First-principles data

1. Co7Al (Fm-3m), gallium on the cobalt site (next to 12 Co), 1 of 28 replaced: DFT (PBEsol) (remark: doubtful) net spin moment of the cell 37.29 μB
2. Y5Sc4Rh4 (101) surface (I4/m), slab thickness = 3.9 Å: hybrid DFT (HSE06) density of states within about 0.2 eV of the Fermi level 0.772 states/eV per atom
3. SrNiSi2 (10-10) surface (R-3m), slab thickness = 6.7 Å: DFT (r2SCAN) (remark: doubtful) density of states within about 0.2 eV of the Fermi level 0.514 states/eV per atom
4. La2Te5 (P21/m), selenium on the tellurium site (site 5 of 5), 1 of 20 replaced: vdW-DF-cx (remark: doubtful: it includes the strain energy of another functional's geometry) substitution energy 0.00 eV
5. BaVS3 (110) surface (Cmc21), slab thickness = 23.0 Å: HISS (remark: doubtful) ionization potential 4.66 eV
6. Co2Ge (100) surface (Pnma), slab thickness = 7.4 Å: DFT (r2SCAN) density of states within about 0.2 eV of the Fermi level 0.763 states/eV per atom, spin polarisation near the Fermi level -50.19 %, largest spin moment on one atom 2.015 μB
7. IrNi3Si4 (R3), cobalt on the nickel site, 1 of 12 replaced: r2SCAN+rVV10 density of states within about 0.4 eV of the Fermi level 0.266 states/eV per atom
8. Zr6CN (P-31c), neutral nitrogen monovacancy, supercell size: 32 atoms, reference: pure elements: WC (remark: doubtful: it includes the strain energy of another functional's geometry) defect formation energy 4.66 eV
9. Co4Cu (P-6m2), silver on the copper site, 12.5% Ag-doped: PBEsol+DMFT largest lasting moment of a d shell in the paramagnet 0.818 μB, largest instantaneous moment of a d shell 1.615 μB
10. hexagonal CsVCl3 (11-20) surface, slab thickness = 10.8 Å: HISS (remark: not the ground state) electron affinity 1.83 eV
11. ScV2AlO6 (R3), neutral aluminum monovacancy, calculated in a cell of 40 atoms: DFT (PBEsol) density of states within about 0.4 eV of the Fermi level 0.389 states/eV per atom, spin polarisation near the Fermi level 93.56 %, net spin moment of the cell 13 μB, largest spin moment on one atom 1.429 μB
12. Pd2NiTe4 (C2/m): PET-OMat-S (machine-learned potential) energy of formation -0.31 eV per atom
13. Ca6HfSe2S6 (Fm-3m): DFT (r2SCAN) bulk modulus 53 GPa
14. Ir8Pt (101) surface (I4/mmm), slab thickness = 10.4 Å: DFT (r2SCAN) surface energy 3.00 J/m²
15. Ta2CrS5Se (Cm), 2D sheet, 1L nanosheet: HISS density of states within about 0.2 eV of the Fermi level 0.215 states/eV per atom, spin polarisation near the Fermi level -100 %, largest spin moment on one atom 2.816 μB
16. MgSc2SnO6 (10-10) surface (P-3m1), slab thickness = 8.7 Å: DFT-LDA (remark: doubtful: it includes the strain energy of another functional's geometry) surface energy 1.08 J/m²
17. EuCd2Sb2 (0001) surface (P-3m1), slab thickness = 14.9 Å: PBEsol+SOC work function 3.75 eV
18. Hf2Ti3N4 (P-3m1), oxygen on the nitrogen site (site 2 of 2), 1 of 16 replaced: DFT (r2SCAN) density of states within about 0.4 eV of the Fermi level 0.417 states/eV per atom
19. monoclinic CaC2-III, germanium on the carbon site (4-fold site), 1 of 48 replaced: DFT (PBEsol) calculated widest gap near the Fermi level 0.853 eV, calculated gap between filled and empty levels 0.853 eV
20. Y2RuCo (P4/mmm), nickel on the cobalt site, 1 of 8 replaced: DFT (r2SCAN) (remark: doubtful: the cells may be in different spin or electronic states, so their differences needn't come from the stated change) density of states within about 0.4 eV of the Fermi level 0.692 states/eV per atom, net spin moment of the cell 4.375 μB
21. In2PSb (P-1), neutral phosphorus on the indium site (next to 1 P and 4 Sb), calculated in a cell of 36 atoms: DFT (r2SCAN) mean outward shift of the defect site's first shell of neighbours -0.146 Å, largest shift of a host atom 0.848 Å
22. Na2Li2PbSb2 (R-3m): optB88-vdW (remark: doubtful: it includes the strain energy of another functional's geometry) energy of formation -0.46 eV per atom
23. BaPbUCoO6 (F-43m): PBEsol+U net moment 0.30 μB per atom
24. SnGe4Si (Pm), lead on the tin site (next to 3 Ge and 1 Si), 1 of 4 replaced: rev-vdW-DF2 density of states within about 0.4 eV of the Fermi level 0.078 states/eV per atom
25. layered LiRhO2 (R-3m), neutral rhodium on the lithium site, calculated in a cell of 28 atoms: hybrid DFT (HSE06) mean outward shift of the defect site's first shell of neighbours 0.061 Å, largest shift of a host atom 0.069 Å
26. V5Pt4Pd (P4/mmm), Au substituting for Pt (site 2 of 2), 25% Au: DFT (r2SCAN) lattice constant a 2.691 Å, lattice constant c 19.67 Å, mean distance from the doped site to its 12 nearest neighbours 2.778 Å, change in volume per atom 1.634 %
27. Ag2BiO3 (Pnn2), Au substituting for Ag (3-fold site), 1 in 8: hybrid DFT (HSE06) (remark: doubtful) calculated widest gap near the Fermi level 2.082 eV [observed: undoped Ag2BiO3 (orthorhombic Pnn2): band gap = 1.25 eV (ceramic, spectroscopic ellipsometry)]
28. ScRuAl5 (P4/mmm), platinum on the ruthenium site, 1 of 4 replaced: PET-OMat-S (machine-learned potential) substitution energy -0.95 eV
29. Ga2S2Te (I41md), P substituting for S, 1 in 12: hybrid DFT (HSE06) calculated gap between filled and empty levels 0.000 eV
30. NaHgPS4 (I-4), (100) surface, 6.3 Å film: DFT (PBEsol) surface energy 0.12 J/m²
31. CsCo2S2 (101) surface (I4/mmm), slab thickness = 10.7 Å: DFT (r2SCAN) calculated band gap 0.00 eV
32. CaPtGa2, (010) surface slab, thickness ~10 Å, Sr replacing the outermost Ca atoms: HISS work function 2.33 eV